M11 predicts that tetragonal ordered CsNa0.5Li0.5Se in P-4m2 has a calculated direct band gap of 7.451 eV.
Experiment gives YN (Fm-3m) a smallest direct gap of 1.45 eV (powder, optical absorption edge). MVS gives rock-salt yttrium nitride a calculated direct band gap of 1.124 eV.
r2SCAN meta-GGA predicts that tetragonal diindium pentatelluride in I4/m (-3% equibiaxial strain in (001)) has a calculated direct band gap of 1.188 eV.
HSE06 hybrid DFT gives palmierite-type Ba3Nb2O8 a calculated direct band gap of 6.232 eV.
DFT (PBEsol) gives NaLuO2 in I41/amd a calculated direct band gap of 3.785 eV.
HSE06 hybrid DFT predicts that 2H-barium nickelate has a calculated direct band gap of 3.261 eV.
r2SCAN meta-GGA gives monoclinic ordered PbS0.25Te0.75 in C2/m (under uniaxial strain of -0.75% in the [010] direction) a calculated direct band gap of 1.010 eV.
evGW@r2SCAN gives tetragonal SnSi5 in I-4m2 (under uniaxial strain of +1.5% in the [001] direction) a calculated direct band gap of 1.023 eV.